{"formula": "hexagonal NaNbSe2", "sg": "P6_3/mmc", "xc": "G0W0@r2SCAN", "least direct gap by G0W0 from r2SCAN [eV]": 1.64, "excess of the least direct gap over the band gap by G0W0 from r2SCAN [eV]": 0.57}
{"formula": "rhombohedral rubidium calcium chloride", "sg": "R-3c", "xc": "G0W0@r2SCAN", "least direct gap by G0W0 from r2SCAN [eV]": 8.64, "excess of the least direct gap over the band gap by G0W0 from r2SCAN [eV]": 0.02}
{"formula": "orthorhombic HfZrBr4", "sg": "Pmn2_1", "case": "start: r²SCAN", "xc": "G0W0@r2SCAN", "least direct gap by G0W0 from r2SCAN [eV]": 1.19, "excess of the least direct gap over the band gap by G0W0 from r2SCAN [eV]": 0.00}
{"formula": "BeTe", "sg": "F-43m", "case": "start: r²SCAN", "xc": "G0W0@r2SCAN", "least direct gap by G0W0 from r2SCAN [eV]": 5.07, "excess of the least direct gap over the band gap by G0W0 from r2SCAN [eV]": 1.81, "observed": "smallest direct gap 4.2 eV"}
{"formula": "tetragonal GaAl3As4", "sg": "P-4m2", "case": "start: r²SCAN", "xc": "G0W0@r2SCAN", "least direct gap by G0W0 from r2SCAN [eV]": 2.38, "excess of the least direct gap over the band gap by G0W0 from r2SCAN [eV]": 0.02, "observed": "Ga0.25Al0.75As (alloy, F-43m): smallest direct gap 2.42 eV (300 K, Schottky barrier photoresponse)"}
{"formula": "monoclinic Cs2AsF5", "sg": "Cm", "xc": "G0W0@r2SCAN", "least direct gap by G0W0 from r2SCAN [eV]": 8.10, "excess of the least direct gap over the band gap by G0W0 from r2SCAN [eV]": 0.14}
{"formula": "Y2ScH3Te3", "sg": "P-62m", "xc": "G0W0@r2SCAN", "least direct gap by G0W0 from r2SCAN [eV]": 2.19, "excess of the least direct gap over the band gap by G0W0 from r2SCAN [eV]": 0.03}
{"formula": "LuSCl", "sg": "Pmmn", "xc": "G0W0@r2SCAN", "least direct gap by G0W0 from r2SCAN [eV]": 4.66, "excess of the least direct gap over the band gap by G0W0 from r2SCAN [eV]": 0.00}
{"formula": "tetragonal RbLi2SbS4", "sg": "I-42m", "case": "start: r²SCAN", "xc": "G0W0@r2SCAN", "least direct gap by G0W0 from r2SCAN [eV]": 4.24, "excess of the least direct gap over the band gap by G0W0 from r2SCAN [eV]": 0.02}
{"formula": "LuOCl", "sg": "R-3m", "case": "start: r²SCAN", "xc": "G0W0@r2SCAN", "least direct gap by G0W0 from r2SCAN [eV]": 7.21, "excess of the least direct gap over the band gap by G0W0 from r2SCAN [eV]": 0.18}
{"formula": "rhombohedral WMoO6", "sg": "R3", "xc": "G0W0@r2SCAN", "least direct gap by G0W0 from r2SCAN [eV]": 3.84, "excess of the least direct gap over the band gap by G0W0 from r2SCAN [eV]": 0.03}
{"formula": "rhombohedral Ag3AsSe3", "sg": "R3c", "case": "start: r²SCAN", "xc": "G0W0@r2SCAN", "least direct gap by G0W0 from r2SCAN [eV]": 2.04, "excess of the least direct gap over the band gap by G0W0 from r2SCAN [eV]": 0.40}
{"formula": "orthorhombic hafnium(IV) nitride", "sg": "Pnma", "case": "start: r²SCAN", "xc": "G0W0@r2SCAN", "least direct gap by G0W0 from r2SCAN [eV]": 1.97, "excess of the least direct gap over the band gap by G0W0 from r2SCAN [eV]": 0.00, "observed": "Hf3N4 (I-43d): band gap 1.8 eV (at an unstated temperature, by x-ray absorption and emission)"}
{"formula": "K2PdO2", "sg": "Immm", "case": "start: r²SCAN", "xc": "G0W0@r2SCAN", "least direct gap by G0W0 from r2SCAN [eV]": 3.95, "excess of the least direct gap over the band gap by G0W0 from r2SCAN [eV]": 0.28}
{"formula": "rhombohedral CaGa2As2", "sg": "R-3m", "xc": "G0W0@r2SCAN", "least direct gap by G0W0 from r2SCAN [eV]": 0.56, "excess of the least direct gap over the band gap by G0W0 from r2SCAN [eV]": 0.02}
{"formula": "orthorhombic CaH(NH2)", "sg": "Pnma", "xc": "G0W0@r2SCAN", "least direct gap by G0W0 from r2SCAN [eV]": 6.46, "excess of the least direct gap over the band gap by G0W0 from r2SCAN [eV]": 0.13}
{"formula": "PbFCl-type calcium hydride chloride", "xc": "G0W0@r2SCAN", "least direct gap by G0W0 from r2SCAN [eV]": 6.40, "excess of the least direct gap over the band gap by G0W0 from r2SCAN [eV]": 0.00}
{"formula": "monoclinic dysprosium tungstate", "sg": "C2/c", "xc": "G0W0@r2SCAN", "remark": "4f levels left out", "least direct gap by G0W0 from r2SCAN [eV]": 5.96, "excess of the least direct gap over the band gap by G0W0 from r2SCAN [eV]": 0.05}
{"formula": "Ba2SmInSe5", "sg": "Cmc21", "xc": "G0W0@r2SCAN", "remark": "4f levels left out", "least direct gap by G0W0 from r2SCAN [eV]": 2.43, "excess of the least direct gap over the band gap by G0W0 from r2SCAN [eV]": 0.00}
{"formula": "cubic Na3PSe4", "sg": "I-43m", "xc": "G0W0@r2SCAN", "least direct gap by G0W0 from r2SCAN [eV]": 2.96, "excess of the least direct gap over the band gap by G0W0 from r2SCAN [eV]": 0.00}
{"formula": "hexagonal LuZnPS", "sg": "P6_3mc", "case": "start: r²SCAN", "xc": "G0W0@r2SCAN", "least direct gap by G0W0 from r2SCAN [eV]": 3.34, "excess of the least direct gap over the band gap by G0W0 from r2SCAN [eV]": 1.36}
{"formula": "cubic potassium hexafluorovanadate(V)", "sg": "Fm-3m", "xc": "G0W0@r2SCAN", "least direct gap by G0W0 from r2SCAN [eV]": 7.60, "excess of the least direct gap over the band gap by G0W0 from r2SCAN [eV]": 0.00}
{"formula": "tetragonal FLiBe", "sg": "I-42d", "case": "start: r²SCAN", "xc": "G0W0@r2SCAN", "least direct gap by G0W0 from r2SCAN [eV]": 13.51, "excess of the least direct gap over the band gap by G0W0 from r2SCAN [eV]": 0.00}
{"formula": "cubic calcium nitride", "sg": "Ia-3", "xc": "G0W0@r2SCAN", "least direct gap by G0W0 from r2SCAN [eV]": 2.24, "excess of the least direct gap over the band gap by G0W0 from r2SCAN [eV]": 0.05, "observed": "band gap 1.55 eV (α, anti-bixbyite)"}
{"formula": "orthorhombic BaHf2O5", "sg": "Cmmm", "xc": "G0W0@r2SCAN", "least direct gap by G0W0 from r2SCAN [eV]": 5.61, "excess of the least direct gap over the band gap by G0W0 from r2SCAN [eV]": 0.28}
{"formula": "cubic BeSiF6", "sg": "Fm-3m", "case": "start: r²SCAN", "xc": "G0W0@r2SCAN", "least direct gap by G0W0 from r2SCAN [eV]": 13.67, "excess of the least direct gap over the band gap by G0W0 from r2SCAN [eV]": 0.00}
{"formula": "cubic sodium magnesium fluoride", "sg": "P2_13", "case": "start: r²SCAN", "xc": "G0W0@r2SCAN", "least direct gap by G0W0 from r2SCAN [eV]": 11.72, "excess of the least direct gap over the band gap by G0W0 from r2SCAN [eV]": 0.10}
{"formula": "monoclinic aluminum metaphosphate", "sg": "C2/c", "case": "start: r²SCAN", "xc": "G0W0@r2SCAN", "least direct gap by G0W0 from r2SCAN [eV]": 9.87, "excess of the least direct gap over the band gap by G0W0 from r2SCAN [eV]": 0.19}
{"formula": "rhombohedral tin thiohypodiphosphate", "sg": "R-3", "case": "start: r²SCAN", "xc": "G0W0@r2SCAN", "least direct gap by G0W0 from r2SCAN [eV]": 2.65, "excess of the least direct gap over the band gap by G0W0 from r2SCAN [eV]": 0.27}
{"formula": "tetragonal sodium tetrafluoroborate", "sg": "I-42m", "xc": "G0W0@r2SCAN", "least direct gap by G0W0 from r2SCAN [eV]": 14.46, "excess of the least direct gap over the band gap by G0W0 from r2SCAN [eV]": 0.65}
{"formula": "hexagonal Al3BC", "sg": "P6_3/mmc", "xc": "G0W0@r2SCAN", "least direct gap by G0W0 from r2SCAN [eV]": 2.39, "excess of the least direct gap over the band gap by G0W0 from r2SCAN [eV]": 1.31}
{"formula": "KHSeO3", "sg": "P-1", "xc": "G0W0@r2SCAN", "least direct gap by G0W0 from r2SCAN [eV]": 7.42, "excess of the least direct gap over the band gap by G0W0 from r2SCAN [eV]": 0.22}